DFT (PBE) run on GaBe₂N₂Cl in P6̄m2 (remark: doubtful) finished: orientationally averaged electronic relative permittivity ε_r,∞ = 6.031, n_∞ (orientational average) = 2.456
DFT (PBEsol) run on α-cristobalite germanium dioxide finished: orientationally averaged electronic relative permittivity ε_r,∞ = 2.959, n_∞ (orientational average) = 1.720, refractive index difference n_e − n_o = -0.008 [experimental value: GeO2 (P42/mnm): electronic permittivity = 4.1 (in the basal plane); GeO2 (hexagonal, P3121): size of the birefringence = 0.04; GeO2 (quartz, P3121): refractive index = 1.735]
DFT (PBE) run on cubic zinc telluride (remark: doubtful) finished: orientationally averaged electronic relative permittivity ε_r,∞ = 9.102 [experimental value: electronic permittivity = 7.28 (sphalerite)]
DFT (PBE) run on willemite-II silicon nitride finished: orientationally averaged electronic relative permittivity ε_r,∞ = 4.662 [experimental value: Si3N4 (phase not stated): electronic permittivity = 4]
DFT (r2SCAN) run on boron phosphide in F4̄3m, at the lattice parameters of BAs finished: orientationally averaged electronic relative permittivity ε_r,∞ = 8.953, n_∞ (orientational average) = 2.992, refractive index difference n_e − n_o = 0.000 [experimental value: unstrained BP (F-43m): electronic permittivity = 7.8 (300 K), refractive index = 3.26 (at 514.5 nm, 298 K, Brewster angle)]
DFT (PBE) run on wurtzite gallium nitride in P6₃mc, at the lattice parameters of AlN finished: orientationally averaged electronic relative permittivity ε_r,∞ = 5.317, n_∞ (orientational average) = 2.306, refractive index difference n_e − n_o = 0.019 [experimental value: unstrained GaN (P63mc): electronic permittivity = 5.35; unstrained GaN (hexagonal, P63mc): refractive index = 2.33 (at 1240 nm, at 1 eV)]
DFT (r2SCAN) run on Zn₂MgO₃ in P3̄m1, 3 GPa finished: orientationally averaged electronic relative permittivity ε_r,∞ = 4.102
DFT (PBEsol) run on SnGe₂Si₃N₈ in C2/m, +1.2% strain applied along the [100] axis (remark: doubtful) finished: orientationally averaged electronic relative permittivity ε_r,∞ = 6.320
DFT (PBEsol) run on Ga2Te5 in I4/m (remark: doubtful) finished: orientationally averaged electronic relative permittivity ε_r,∞ = 17.41, n_∞ (orientational average) = 4.172
DFT (PBEsol) run on Cu₃AgO₂ in R3̄m, 4 GPa (remark: doubtful) finished: orientationally averaged electronic relative permittivity ε_r,∞ = 9.887, n_∞ (orientational average) = 3.144
DFT (PBE) run on CsBa2AsCl2 in P-6m2, +2.25% uniaxial strain along [11-20], other dimensions held (remark: doubtful) finished: orientationally averaged electronic relative permittivity ε_r,∞ = 4.665
DFT (PBEsol) run on GaBiS₃ in R3c (remark: doubtful) finished: orientationally averaged electronic relative permittivity ε_r,∞ = 13.35, n_∞ (orientational average) = 3.654
DFT (PBE) run on YGaN2 in P3m1 (remark: doubtful) finished: orientationally averaged electronic relative permittivity ε_r,∞ = 7.528, n_∞ (orientational average) = 2.744
DFT (PBE) run on GaScYN₃ in P3m1 finished: orientationally averaged electronic relative permittivity ε_r,∞ = 9.545
DFT-LDA run on AuYO₂ in P6₃/mmc, biaxially strained by +3% in the (0001) plane finished: orientationally averaged electronic relative permittivity ε_r,∞ = 5.351, n_∞ (orientational average) = 2.313, refractive index difference n_e − n_o = -0.059
DFT (PBE) run on perovskite potassium magnesium fluoride in Pm3̄m finished: orientationally averaged electronic relative permittivity ε_r,∞ = 2.101, n_∞ (orientational average) = 1.450, refractive index difference n_e − n_o = 0.000 [experimental value: electronic permittivity = 1.85 (single crystal, infrared reflectivity at room temperature), refractive index = 1.404 (powder, at 589 nm, grain immersion)]
DFT (PBEsol) run on CaLiP in P6̄2m, biaxially strained by -1% in the (0001) plane (remark: doubtful) finished: orientationally averaged electronic relative permittivity ε_r,∞ = 8.529, n_∞ (orientational average) = 2.920
DFT (PBE) run on rubidium chloride in Pm3̄m, biaxially strained by -0.5% in the (110) plane finished: orientationally averaged electronic relative permittivity ε_r,∞ = 2.707 [experimental value: unstrained RbCl (phase not stated): electronic permittivity = 2.19 (4 K)]
DFT (PBEsol) run on rutile TiO2 in P42/mnm, +1.5% shear strain between [100] and [001] finished: orientationally averaged electronic relative permittivity ε_r,∞ = 7.963, n_∞ (orientational average) = 2.822 [experimental value: unstrained TiO2 (rutile, P42/mnm): electronic permittivity = 7.3 (square of refractive index), refractive index = 2.75 (mean index)]
DFT (r2SCAN) run on CdK₄P₂ in R3̄m, +0.8% strain applied along the [112̄0] axis (remark: doubtful) finished: orientationally averaged electronic relative permittivity ε_r,∞ = 4.459, n_∞ (orientational average) = 2.112
PBEsol+D3(BJ) run on antifluorite rubidium selenide, biaxially strained by +0.8% in the (110) plane finished: orientationally averaged electronic relative permittivity ε_r,∞ = 3.383, n_∞ (orientational average) = 1.839
DFT (PBE) run on cubic perovskite strontium hafnate, -0.8% strain applied along the [110] axis finished: orientationally averaged electronic relative permittivity ε_r,∞ = 4.362, n_∞ (orientational average) = 2.088
DFT (PBEsol) run on Cs2NaYCl6 in Fm-3m, on the lattice of Cs2NaLaCl6 finished: orientationally averaged electronic relative permittivity ε_r,∞ = 2.727, n_∞ (orientational average) = 1.651, refractive index difference n_e − n_o = 0.000
DFT (r2SCAN) run on rock-salt thallium bromide finished: orientationally averaged electronic relative permittivity ε_r,∞ = 4.518, n_∞ (orientational average) = 2.126, refractive index difference n_e − n_o = 0.000 [experimental value: TlBr (CsCl type, Pm-3m): electronic permittivity = 5.41; TlBr (Pm-3m): refractive index = 2.271 (high-frequency electronic limit, n infinity)]